First-principles data

## GaB2N3 (space group P3m1, no. 156)
PBEsol results
V/N: 7.6 A^3/atom

## cubic perovskite SrTiO3, -0.8% uniaxial strain along [111]
PBE results
V/N: 12.1 A^3/atom
experiment: unstrained SrTiO3 (Pm-3m): volume 11.91 Å³/atom (diffraction)

## LuScAl2O6 (space group R3, no. 146)
r2SCAN results
remark: doubtful
hole effective mass (harmonic mean over directions): 1.021 m0

## CrGe2Se3 (space group Immm, no. 71)
PBEsol results
net magnetic moment μ: 0.67 Bohr magnetons per atom

## WTe2 (space group Pa-3, no. 205)
PW91 results
N(E) within ~0.4 eV of E_F: 1.255 states/eV per atom

## 4H-SiC (space group P63mc), -1.5% biaxial strain in the (10-10) plane
GLLB-SC results
hole effective mass (harmonic mean over directions): 0.620 m0
experiment: unstrained SiC (4H, P63mc): hole mass 1 m_e (300 K)

## beta-quartz SiO2, +1.5% uniaxial strain along [1-100]
non-SCC DFTB (tight binding) results
V/N: 13.1 A^3/atom
experiment: unstrained SiO2 (P6222): volume 13.23 Å³/atom (diffraction)

## Ag3Cu3Sn2 (space group Pm, no. 6), +1% uniaxial strain along [001]
PBEsol results
V/N: 16.1 A^3/atom

## Hf3W3C5 (space group Cm), +0.5% biaxial strain in the (001) plane
r2SCAN results
length of lattice vector a: 5.503 Å
unit-cell edge length b: 9.514 Å
cell length c: 5.482 Å
calculated density: 14.10 g/cc
average nearest-neighbor distance ⟨d_NN⟩: 2.126 Å
min. W–1NN distance: 2.065 Å

## ScLuO3 (space group P3m1), +1.2% biaxial strain in the (0001) plane
PBE results
remark: doubtful
ΔE vs. the undeformed cell: 2.959 meV atom⁻¹

## Nb5S4 (space group I4/m)
vdW-DF results
calculated VBM–CBM gap: 0.00 eV

## scheelite SrWO4 (space group I41/a)
r2SCAN results
length of lattice vector a: 5.445 Å
cell length c: 11.94 Å
calculated density: 6.293 g/cc
average nearest-neighbor distance ⟨d_NN⟩: 1.927 Å
experiment: a = 5.414, c = 11.93 Å (powder, X-ray diffraction), density 6.35 g/cm³ (scheelite, calculated from X-ray cell)